Computed values

formula & symmetry & case & method & remark & result & measured \\
\hline
Co$_{5}$IrSc$_{6}$ & Cmmm & +3% strain applied along the [001] axis & PBEsol & - & density of states within about 0.4 eV of the Fermi level 0.500 states/eV per atom; spin polarisation near the Fermi level 5.58 %; largest spin moment on one atom 0.350 μB; uniaxial stress, positive in tension 3.604 GPa & - \\
Pb$_{3}$AuPd$_{12}$ & P4/mmm & - & TASK & - & density of states within about 0.4 eV of the Fermi level 0.644 states/eV per atom & - \\
OsTe$_{2}$Br$_{12}$ & C2/m & - & optB88-vdW & - & net magnetic moment 0.13 μB per atom & - \\
NbW$_{2}$S$_{5}$Te & P3m1 & - & LDA & - & density of states within about 0.2 eV of the Fermi level 0.286 states/eV per atom & - \\
ScCr2Ge2 & I4/mmm & -0.5% biaxial strain in the (001) plane & PBEsol+DMFT & - & computed band gap 0.00 eV & - \\
ZnNiY$_{2}$ & P4/mmm & - & WC & - & bulk modulus 80 GPa & - \\
V$_{3}$S$_{2}$Se$_{4}$ & P3m1 & at the lattice parameters of Mo$_{3}$S$_{2}$Se$_{4}$ & PBEsol+DMFT & - & largest lasting moment of a d shell in the paramagnet 0.554 μB; largest instantaneous moment of a d shell 1.859 μB; mass enhancement of the quasiparticles 1.575 & - \\
Bi$_{2}$Se$_{2}$Te & R3m & +1% equibiaxial strain in (0001) & GW (G0W0 from PBE) & - & computed smallest direct gap 0.614 eV & unstrained Bi2Se2Te (alloy, R-3m): band gap 0.25 eV (ARPES at 10-80 K) \\
In$_{11}$Hf$_{5}$ & P4mm & - & r2SCAN & - & density 10.25 g/cm³; mean distance to the nearest neighbour 3.053 Å; lattice constant a 4.334 Å; lattice constant c 18.59 Å; mean distance from the Hf site to its 12 nearest neighbours 3.132 Å & - \\
Pt2Ni3Si4 & P3m1 & - & PET-OMat-S (machine-learned potential) & - & elastic constant C44 59.61 GPa; Poisson's ratio (Hill average) 0.436; longitudinal speed of sound in a polycrystal 4.450 km/s; transverse speed of sound in a polycrystal 1.496 km/s; elastic Debye temperature 209.2 K & - \\
MnLiCs$_{2}$Cl$_{6}$ & Fm$\bar{3}$m & - & LDA & - & net magnetic moment 0.40 μB per atom & - \\
Hf2PtGe & P21/m & +1.5% biaxial strain in the (001) plane & HSE06 & - & computed band gap 0.00 eV & - \\
full-Heusler Fe$_{2}$MnSi & - & - & PBEsol & - & volume 10.5 Å³ per atom & volume 10.92 Å³/atom (diffraction) \\
P$_{2}$S$_{2}$Se & R$\bar{3}$m & - & HSE06+D3(BJ) & - & mean electron effective mass 0.16 electron masses & - \\
C9H7As3 & P-1 & - & rVV10 & - & computed band gap 0.74 eV & - \\
CrRbSe$_{2}$O$_{8}$ & P$\bar{3}$ & - & r2SCAN & doubtful & mean electron effective mass 3.52 electron masses & - \\
Ni$_{3}$Pt$_{2}$Co$_{3}$Fe$_{8}$ & Amm2 & +0.8% equibiaxial strain in (100) & PET-OMat-S (machine-learned potential) & - & volume 12.1 Å³ per atom & - \\
Cd$_{2}$GeSiN$_{4}$ & I$\bar{4}$2m & -1.5% equibiaxial strain in (001) & MS-B86bl & - & hole mass (harmonic mean over directions) 1.358 m_e & - \\
CuAg$_{3}$S$_{2}$ & I4$_{1}$/a & +1.6% equibiaxial strain in (001) & r2SCAN+D4 & - & median energy of the optical transitions 4.143 eV & - \\
C$_{16}$H$_{4}$Cl$_{4}$N$_{4}$ & P$\bar{1}$ & +0.5% equibiaxial strain in (010) & r2SCAN+D3(BJ)-ATM & - & computed smallest direct gap 1.738 eV & - \\
PdPtSi & Amm2 & +3% strain applied along the [100] axis & r2SCAN & - & volume 14.4 Å³ per atom & - \\
Au2Cu3NiSn2 & Amm2 & - & MACE-MPA-0 (machine-learned potential) & - & volume 16.1 Å³ per atom & - \\
TaRh5 & Cmmm & +1% biaxial strain in the (010) plane, other dimensions held & r2SCAN & doubtful & energy relative to the unstrained cell 5.428 meV/atom & - \\
Sn$_{2}$Au$_{2}$Sr & P4/nmm & - & HSE06 & - & computed band gap 0.00 eV & - \\
Y2Mn2Ga2B & C2/m & - & PBEsol & - & lowest optical phonon at the zone centre (negative if imaginary) 109.5 cm⁻¹ & - \\
HfCdAg$_{2}$SSe$_{3}$ & Amm2 & - & r2SCAN & - & computed band gap 1.22 eV & - \\
CrAs$_{2}$Se$_{6}$ & R3 & +2.4% biaxial (0001) strain at constant perpendicular cell length & r2SCAN+rVV10 & - & net magnetic moment 0.22 μB per atom & - \\
In3GaP3As & Amm2 & - & evGW0@r2SCAN & - & computed band gap 0.99 eV & - \\
Sr$_{3}$Ga$_{3}$Ge$_{2}$TaO$_{14}$ & P321 & +3% equibiaxial strain in (0001) & r2SCAN+D3(BJ) & - & volume 13.9 Å³ per atom & - \\
Nb2NiBi & P21/m & - & r2SCAN & - & formation energy 0.10 eV per atom & - \\
AlLu$_{4}$Mg$_{3}$ & P4/mmm & -1.2% equibiaxial strain in (001) & r2SCAN+D3(BJ)+SOC & - & density of states within about 0.2 eV of the Fermi level 0.720 states/eV per atom; energy relative to the unstrained cell 1.344 meV/atom; mean in-plane stress, positive in tension -0.668 GPa & - \\
ScPdNiGa & F-43m & - & r2SCAN & - & bulk modulus 144 GPa & - \\